EuRh2Si2 (I4/mmm): calculated and measured properties

Net moment
- lab: 1.4 μB (saturation moment per atom, tetragonal, single crystal, in a saturating field, SQUID magnetisation)
- calculated, DFT-PBE: 1.372 μB/atom
- calculated, DFT-r2SCAN: 0 μB/atom